DFT results

SbI₃ (No. 148), on the lattice of AsI3
functional: GLLB-SC
theoretical band gap: 3.05 eV
expt.: unstrained SbI3 (R-3): band gap = 2.1 eV (single crystal, 295 K, optical absorption)

ScAlO3 (R3m)
functional: GW (G0W0 from PBE)
theoretical band gap: 6.21 eV

Pt2TiCu9 (P4/mmm)
functional: PBEsol
theoretical band gap: 0.00 eV

Cd₃HgMgS₅ (No. 160)
functional: PBEsol
theoretical band gap: 0.66 eV